Calculated properties

K11In(PO4)4 in P1, #1 by r2SCAN+rVV10 => atomic volume 16 Å3/atom
Fe3Pt in Pm-3n, #223 by r2SCAN => atomic volume 13 Å3/atom [experiment: Fe3Pt (Pm-3m): volume 12.97 Å³/atom (diffraction)]
RbBaYSe3 in C2/m, #12 by r2SCAN => atomic volume 33 Å3/atom
SrMo2O4 in P-1, #2 by HSE06 => atomic volume 13 Å3/atom
MgBe3Te4 in Pm, #6 by r2SCAN+rVV10 => atomic volume 25 Å3/atom
Si3O2F6 in C2/c, #15 by HSE06 => atomic volume 17 Å3/atom
Cs2ZnSnTe4 in Fddd, #70 by r2SCAN+rVV10 => atomic volume 41 Å3/atom
TlSr2LaHf2Zr2O12 in P1, #1 by r2SCAN => atomic volume 14 Å3/atom
Ga3B17N18 in Amm2, #38 by HSE06 => atomic volume 18 Å3/atom
Fe2Al in P-3m1 by revTPSS => atomic volume 12 Å3/atom
Cs4HgGa2GeTe8 in Cc, #9 by r2SCAN => atomic volume 41 Å3/atom
La2Sc2TeSe5 in Amm2, #38 by r2SCAN+D4 => atomic volume 26 Å3/atom
BiAsO3 in P21/m, #11 by r2SCAN+D4 => atomic volume 14 Å3/atom
RbXeF5 in Pnma by r2SCAN+rVV10 => atomic volume 17 Å3/atom
Mn7IrO16 in Cmmm by r2SCAN+U => atomic volume 10 Å3/atom
Mg2IrTcO6 in R3, #146 by r2SCAN => atomic volume 10 Å3/atom
Ga4V2O11 in R32, #155 by r2SCAN+D4 => atomic volume 11 Å3/atom
Al2BiSb in R3m by r2SCAN+rVV10 => atomic volume 30 Å3/atom
Cu7TlS in P4/nmm by r2SCAN+rVV10 => atomic volume 14 Å3/atom
La2MoO6 in I-42m, #121 by r2SCANh => atomic volume 16 Å3/atom [experiment: volume 14.85 Å³/atom (diffraction)]
NaPd3Hg5 in P4/nmm by r2SCAN => atomic volume 20 Å3/atom
ScInTe2 in R-3m by r2SCAN => atomic volume 31 Å3/atom
ScVAl2B8 in P6mm by r2SCAN => atomic volume 9 Å3/atom
ScSbTe in P4/nmm, #129 by r2SCAN+rVV10 => atomic volume 25 Å3/atom